Computed values

DFT (LDA) gives NiTiCl6 (R3) a volume of 20 Å³ per atom.
DFT-PBEsol predicts that triclinic BiNi4As3P4 (P1) has a volume of 15 Å³ per atom.
Measurements on CsO3Cl (R3m) find a volume of 19.67 Å³/atom (298 K, diffraction). DFT-PBE predicts that rhombohedral CsO3Cl (R3m) has a volume of 22 Å³ per atom.
DFT (r2SCAN) predicts that orthorhombic Pd2NiCo (Pmm2) (remark: doubtful: it relaxed to a cell whose proportions differ from the given one's by over 8%) has a volume of 13 Å³ per atom.
Stillinger-Weber (force field) gives cubic Hg4Te3Se (P-43m) a volume of 32 Å³ per atom.
DFT-PBE predicts that CdHg2S3 (Cmc21) has a volume of 27 Å³ per atom.
Experiment gives GaZn2CuS4 (I-42m) a volume of 19.03 Å³/atom (299 K, diffraction). DFT-PBEsol predicts that stannite-type GaZn2CuS4 has a volume of 19 Å³ per atom.
DFT (r2SCAN) predicts that MgZrNi2In (Cmmm) has a volume of 17 Å³ per atom.
DFT-PBE gives monoclinic Be4Ca2As3P (Cm) a volume of 17 Å³ per atom.
PBE+D3(BJ) predicts that tetragonal YLa3O4I4 (I4mm) has a volume of 25 Å³ per atom.
PET-OMat-S+D3(BJ) (machine-learned potential) predicts that Janus SnSSe (P3m1) has a volume of 24 Å³ per atom.
DFT-PBE predicts that cubic InAl3P4 (P-43m) has a volume of 22 Å³ per atom.
DFT-PBE predicts that trigonal SnPb2SeTe2 (P-3m1) has a volume of 33 Å³ per atom.
rev-vdW-DF2 gives YGaAlN3 (P21) a volume of 13 Å³ per atom.
r2SCAN+rVV10 gives rhombohedral GaScY2N4 (R3m) a volume of 12 Å³ per atom.
MACE-MPA-0 (machine-learned potential) predicts that tetragonal HfCo2Si2 (I4/mmm) has a volume of 13 Å³ per atom.
rVV10 predicts that tetragonal CuInY2 (P4/mmm) has a volume of 24 Å³ per atom.
DFT (LDA) predicts that rhombohedral ZnGeSn2O6 (R3) has a volume of 12 Å³ per atom.
When CdTiO3 (R-3) is measured, the volume is 11.85 Å³/atom (diffraction). DFT-PBEsol predicts that ilmenite CdTiO3 (R-3) has a volume of 12 Å³ per atom.
Experimentally, LiTaO3 (R3c) has a volume of 10.57 Å³/atom (293 K, diffraction). DFT-PBE predicts that ilmenite-type LiTaO3 (R-3) has a volume of 12 Å³ per atom.
Experiment gives BaZrO3 (Pm-3m) a volume of 14.73 Å³/atom (diffraction). SevenNet-l3i5+D3(BJ) (machine-learned potential) predicts that tetragonal barium zirconate (I4/mcm) has a volume of 15 Å³ per atom.
PET-OMAD-S (machine-learned potential) gives CaSrO4 (I422) a volume of 12 Å³ per atom.
GFN1-xTB (tight binding) predicts that monoclinic GaAlAs2 (Cm) has a volume of 23 Å³ per atom.
DFT-PBE predicts that cubic NbAg3S4 (P-43m) has a volume of 28 Å³ per atom.